DFT results

formula, symmetry, system, method, result, experiment
MoSSe, -, "Bi substituting for Mo in a sheet, 1 in 12", PBE, lattice constant a 3.329 Å; height between the outermost atoms 3.312 Å; mean distance from the doped site to its 6 nearest neighbours 2.770 Å; change in area per atom 4.981 %, -
Pd3In, -, "(100) film, about 8 Å thick ({110} on the underlying tetragonal axes)", PBEsol, lattice constant a 4.085 Å; lattice constant b 7.495 Å; mean distance to the nearest neighbour 2.726 Å; height between the outermost atoms 6.144 Å, -
Ti-Cu-Ga compound TiCu6Ga, P4/mmm, "lithium replacing gallium (LiGa), 1/4 substitution", PBE, lattice constant a 3.759 Å; lattice constant c 7.264 Å; mean distance from the doped site to its 12 nearest neighbours 2.605 Å; change in volume per atom -0.551 %, -
GaAlB2N4, Cm, -, PBEsol, lattice constant a 10.51 Å; lattice constant b 2.827 Å; lattice constant c 5.015 Å; density 4.380 g/cm³; mean distance to the nearest neighbour 1.666 Å; β of the conventional cell 117.5 °, -
alpha-SnO, -, "nitrogen replacing oxygen (NO), 25% N-doped, under +1.2% (001) epitaxial strain", PBE+D3(BJ), lattice constant a 3.883 Å; lattice constant c 4.649 Å; mean distance from the doped site to its 4 nearest neighbours 2.187 Å; change in volume per atom -1.486 %, -
KS, P-62m, "Br substituting for S (site 2 of 2), 5.56% Br", PBE, lattice constant a 8.512 Å; lattice constant c 6.098 Å; mean distance from the doped site to its nearest neighbour 3.188 Å; change in volume per atom 2.106 %, -
rock-salt ZrC, -, -, PBE, lattice constant a 4.707 Å; density 6.575 g/cm³; mean distance to the nearest neighbour 2.354 Å; mean distance from C to its 6 nearest neighbours 2.354 Å, "a = 4.7 Å, density 6.73 g/cm³ (cubic, 293 K)"
tungsten molybdenum nitride W4MoN5, Amm2, -, r²SCAN, lattice constant a 2.881 Å; lattice constant b 2.852 Å; lattice constant c 24.74 Å, -
indium gallium arsenide In4GaAs5, Cm, -, PBEsol, lattice constant a 7.333 Å; lattice constant b 4.274 Å; lattice constant c 17.53 Å; density 5.514 g/cm³; mean distance to the nearest neighbour 2.582 Å; mean distance from Ga to its 4 nearest neighbours 2.531 Å, -
chromium gallium oxide CrGaO3, R3c, "germanium replacing gallium (GeGa), 12.5% Ge-doped", r²SCAN, lattice constant a 5.017 Å; lattice constant c 13.53 Å; mean distance from the doped site to its 6 nearest neighbours 1.933 Å; change in volume per atom 0.708 %, -
Ag, -, "thin film exposing the (111) face, ~7 Å thick", PBE, lattice constant a 2.930 Å; mean distance to the nearest neighbour 2.912 Å; height between the outermost atoms 4.739 Å, -
scandium aluminum oxide ScAlO3, R3c, "silicon replacing aluminum (SiAl), 1/8 substitution", PBE, lattice constant a 5.110 Å; lattice constant c 13.24 Å; mean distance from the doped site to its 6 nearest neighbours 1.833 Å; change in volume per atom -0.713 %, -
potassium mercury oxide K2HgO2, I4/mmm, -, PBEsol, lattice constant a 3.892 Å; lattice constant c 13.95 Å; density 4.886 g/cm³; mean distance to the nearest neighbour 2.239 Å; shortest distance between two atoms 1.980 Å, "a = 3.928, c = 13.88 Å (diffraction)"
InBAs2, P-4m2, -, PBE, lattice constant a 3.783 Å; lattice constant c 5.832 Å; density 5.480 g/cm³; mean distance to the nearest neighbour 2.301 Å; mean distance from As to its 2 nearest neighbours 2.200 Å, -
tungsten molybdenum telluride WMo3Te8, Pmm2, -, rev-vdW-DF2, lattice constant a 3.535 Å; lattice constant b 14.08 Å; lattice constant c 6.124 Å, -
NiAs-type VP, P6_3/mmc, -, PBEsol, lattice constant a 3.094 Å; lattice constant c 6.269 Å; density 5.234 g/cm³; mean distance to the nearest neighbour 2.377 Å; shortest distance between two atoms 2.377 Å, "a = 3.18, c = 6.22 Å (powder X-ray diffraction), density 5 g/cm³ (specific gravity)"
TaNb3C2N2, Pmm2, -, r²SCAN, lattice constant a 2.863 Å; lattice constant b 6.018 Å; lattice constant c 5.188 Å, -
AlBSb2, R3m, -, r²SCAN, lattice constant a 4.032 Å; lattice constant c 20.31 Å, -
barium copper oxide Ba2CuO3, -, "thin film exposing the (001) face, ≈13-Å-thick layer, indices in the ordered crystal's lattice basis", PBEsol, lattice constant a 3.784 Å; lattice constant b 4.097 Å; mean distance to the nearest neighbour 2.181 Å; height between the outermost atoms 10.29 Å, -
Ta-Re compound TaRe2, I4/mmm, "molybdenum replacing rhenium (MoRe), 1/18 substitution", PBEsol, lattice constant a 3.148 Å; lattice constant c 9.421 Å; mean distance from the doped site to its 8 nearest neighbours 2.729 Å; change in volume per atom 0.137 %, -
cadmium mercury sulfide CdHgS2, Cm, "manganese replacing cadmium (MnCd), 12.5% Mn-doped, under +0.8% (10-10) epitaxial strain", PBEsol, lattice constant a 7.059 Å; lattice constant b 4.183 Å; lattice constant c 6.805 Å; mean distance from the doped site to its 4 nearest neighbours 2.387 Å; change in volume per atom -0.937 %, -
lead zirconium titanium oxide Pb2ZrTiO6, P4mm, "nitrogen replacing oxygen (NO) (next to 1 Ti), 4.17% N-doped", PBEsol, lattice constant a 5.627 Å; lattice constant c 4.274 Å; mean distance from the doped site to its nearest neighbour 1.877 Å; change in volume per atom -0.014 %, -
TiSi3C4, P3m1, -, LDA, lattice constant a 3.120 Å; lattice constant c 10.25 Å, -
HfSiC2, P3m1, -, r²SCAN, lattice constant a 3.366 Å; lattice constant c 5.338 Å, -
molybdenum iron boride MoFeB, P-62m, -, PBEsol, lattice constant a 5.876 Å; lattice constant c 3.062 Å; density 8.848 g/cm³; mean distance to the nearest neighbour 2.221 Å; mean distance from Fe to its 12 nearest neighbours 2.435 Å, -
3R-MoSe2, R3m, -, PBE+D3(BJ), lattice constant a 3.284 Å; lattice constant c 18.98 Å; density 7.135 g/cm³; mean distance to the nearest neighbour 2.528 Å; mean spacing of the layers 6.327 Å, "a = 3.292, c = 19.392 Å (3R); MoSe2 (P63/mmc): density 6.9 g/cm³"
NiO, R-3m, -, PBEsol, lattice constant a 2.925 Å; lattice constant c 7.075 Å, "a = 4.18 Å (NaCl type, rhombohedrally distorted)"
Mo2SSe2Te, P3m1, "phosphorus replacing tellurium (PTe), 1/4 substitution", PBE+D3(BJ), lattice constant a 3.284 Å; lattice constant c 12.60 Å; mean distance from the doped site to its 3 nearest neighbours 2.450 Å; change in volume per atom -2.071 %, -
In3GaTe4, I-42m, "Ge substituting for Ga, 1 in 4", r²SCAN, lattice constant a 8.556 Å; lattice constant c 7.034 Å; mean distance from the doped site to its 4 nearest neighbours 2.737 Å; change in volume per atom -0.058 %, -
strontium zinc tungsten oxide Sr2ZnWO6, P2_1/c, -, PBEsol, lattice constant a 5.603 Å; lattice constant b 5.601 Å; lattice constant c 9.678 Å; density 6.975 g/cm³; mean distance to the nearest neighbour 2.055 Å; β of the conventional cell 125.3 °, "a = 5.63, b = 5.606 Å (powder X-ray diffraction, on the paper's own axes)"
zinc tin oxide ZnSnO3, C2/m, -, PBE, lattice constant a 13.04 Å; lattice constant b 3.276 Å; lattice constant c 6.174 Å; density 6.027 g/cm³; mean distance to the nearest neighbour 1.988 Å; β of the conventional cell 104.2 °, -
vanadium tungsten nitride VWN2, P-6m2, -, PBE, lattice constant a 2.833 Å; lattice constant c 5.508 Å, -